Simulation summary

Crystal & Symmetry & Theory & c12 [GPa] & c44 [GPa] & Largest on-site spin moment [μ_B] & ν (Hill average) & Isotropic aggregate VP [km s⁻¹] & S-wave velocity of the polycrystalline material [km s⁻¹] & lab value \\
\hline
Co & Fm-3m & RPBE & 152.8 & 132.2 & 1.688 & 0.289 & 5.972 & 3.251 & C12 160 GPa (298 K), C44 92 GPa (298 K), Poisson's ratio 0.337 (β (fcc), 298 K); Co (P63/mmc): transverse speed of sound 3.1 km/s (293 K); Co (cubic close-packed (fcc), nanocrystalline, Fm-3m): ordered moment 1.8 μB (film, 21.6 nm, for Co, 300 K, SQUID magnetometry); Co (hcp, P63/mmc): longitudinal speed of sound 5730 m/s (293 K) \\